DFT results

Q: What does r²SCAN+rVV10 give for tetragonal OSn?
A: The electronic density of states near the Fermi level (within about 0.2 eV) is 0.028 states/eV per atom.

Task: estimate the HSE06 result for a two-dimensional structure of BrGePPb [No. 31] (1 layer).
Answer: EA 4.29 eV

Q: What does PBE give for the (11-20) surface of Ag2Cu3Cl4Br [R3m] (3.9 Å film)?
A: The EA is 3.79 eV.

Task: estimate the PET-MAD-S 1.6 (machine-learned potential) result for Ge8TiW3 [No. 6].
Answer: GH 102.3 GPa, Young's modulus (Voigt–Reuss–Hill average) 250.8 GPa, maximum zone-centre phonon frequency ω_max of the modelled cell 328.8 cm⁻¹, Poisson's ratio νH in the Hill approximation 0.226, longitudinal acoustic velocity (polycrystalline average) 5.291 km/s and shear sound speed (polycrystalline) 3.149 km/s

Q: What does r2SCAN give for ordered ZnSn0.5Si0.5N2 [No. 7]?
A: The lattice constant a is 5.258 Å, the lattice constant b is 5.551 Å, the cell length c is 8.332 Å and the interaxial angle β in the conventional cell is 129.0 degrees.

Q: What does LDA give for C15 Ni2Zr?
A: The electronic density of states near the Fermi level (within about 0.4 eV) is 1.013 states/eV per atom.

Q: What does PBE give for the Al2NbRu3 (10-10) surface [No. 164] (3.8 Å film)?
A: The work function is 4.55 eV.

Task: estimate the PBEsol result for the Vac_O× defect (site 4 of 4) in O2Si [No. 4] (36-atom cell).
Answer: mean outward relaxation of the nearest neighbours around the defect -0.304 Å and largest displacement magnitude among host-lattice atoms 0.709 Å

In experiments on PbS (Fm-3m), the band gap is 0.4 eV (galena).
Task: estimate the PBE result for galena (PbS).
Answer: computed maximum bandgap in the neighbourhood of the Fermi energy 0.494 eV and computed gap between the highest occupied and lowest unoccupied levels 0.494 eV

Task: estimate the WC result for the B1 BaO (1 1 0) surface (9.9 Å film) (remark: doubtful: it includes the strain energy of another functional's geometry).
Answer: surface energy 0.86 J/m2

Q: What does PBE+D4 give for a (001) film of CuAsS (about 11 Å thick, with Ag for the outermost As) (remark: doubtful)?
A: The electronic density of states near the Fermi level (within about 0.2 eV) is 0.087 states/eV per atom.

Task: estimate the PBE result for Pb substituting for Al (next to 10 Al and 2 Mo) in MoAl5 [C2/c] (1 in 30).
Answer: energy of substitution 2.51 eV

Task: estimate the PBE result for the CoFe (11-20) surface [No. 187] (4.9 Å film) (remark: doubtful).
Answer: surface energy 3.36 J/m2

Q: What does PBEsol give for the W_Ta× defect in N2TaW [No. 25] (32-atom cell, from the pure elements)?
A: The defect formation energy is 2.14 eV.

Task: estimate the TPSS result for the ordered PbTe0.5S0.5 (1 1 0) surface [No. 123] (9.5 Å film).
Answer: VBM depth below vacuum 4.40 eV

Task: estimate the HSE06+D4 result for the Hg2S2SeZn (11-20) surface [No. 156] (8.3 Å film).
Answer: VBM depth below vacuum 6.21 eV

Q: What does PBE give for a neutral N interstitial in GeSi5N8 [Pm] (42-atom cell)?
A: The net μ_spin per cell is 1 μ_B and the largest local spin magnetic moment μ_spin is 0.197 μ_B.

Q: What does PBE+D3(BJ) give for a sheet of gamma-GaSe [R3m] (1 layer)?
A: The hole conductivity effective mass (directional harmonic mean) is 3.019 m_0.

In experiments on NV (Fm-3m), the volume is 8.77 Å³/atom (diffraction).
Q: What does PET-MAD-S 1.6 (machine-learned potential) give for NV [No. 194]?
A: The volume per atom is 8.6 Å^3/atom.

Q: What does PBEsol give for a (110) film of KHg2 (about 9 Å thick, with Zn for the outermost Hg) (remark: doubtful)?
A: The work function is 2.89 eV.

Task: estimate the PBEsol result for a (11-20)-cut slab of AlO6ScY2 (about 8 Å thick, with S for the outermost O).
Answer: EA 4.09 eV

Q: What does PBEsol give for the Hf_Nb defect in a sheet of Br2NbSe2 (1 in 6)?
A: The EA is 4.43 eV.

Q: What does HSE06@PBE give for the ordered Mg0.5Hg0.5Te (11-20) surface [No. 160] (9.2 Å film)?
A: The computed bandgap energy is 1.97 eV.

Q: What does SevenNet-0 (machine-learned potential) give for ordered Zn0.75Cd0.25O [No. 215]?
A: The volume per atom is 13.5 Å^3/atom.

Q: What does PBE give for the Si_Ge× defect (site 2 of 5) in ordered Ge0.3125Si0.6875 [No. 6] (32-atom cell, Ge-rich)?
A: The defect formation energy is -0.09 eV.

Q: What does PBEsol give for the ordered Ga0.2Al0.8As (1 0 0) surface [No. 82] (13.5 Å film)?
A: The VBM depth below vacuum is 4.95 eV.

Q: What does PBE give for the CNTi2 (1 1 0) surface [No. 123] (10.6 Å film) (remark: doubtful: it includes the strain energy of another functional's geometry)?
A: The surface energy is 1.37 J/m2.

Q: What does PBEsol give for the Vac_Si× defect in C54 Si2Ti [No. 70] (36-atom cell)?
A: The mean outward relaxation of the nearest neighbours around the defect is -0.026 Å and the largest displacement magnitude among host-lattice atoms is 0.110 Å.

Q: What does PBE give for CuNaS4Y2 [No. 63]?
A: The electron effective mass m* is 0.80 m_0.

Q: What does SevenNet-0 (machine-learned potential) give for IrNiCuAl3 [P4mm] (remark: doubtful: it relaxed to a cell whose proportions differ from the given one's by over 8%)?
A: The heat of formation is -0.63 eV/atom.

Q: What does PBEsol give for MgCdTe2 [R3m] (under -2% of biaxial strain in the (0001) plane ({111} on the underlying cubic axes))?
A: The lattice constant a is 4.487 Å and the cell length c is 22.76 Å.

Task: estimate the PET-OMAD-S (machine-learned potential) result for the Ir_Rh defect in Co3RhSi4 [No. 146] (under +1.6% of biaxial strain in the (0001) plane ({111} on the underlying cubic axes), 1 in 4).
Answer: energy of substitution 0.32 eV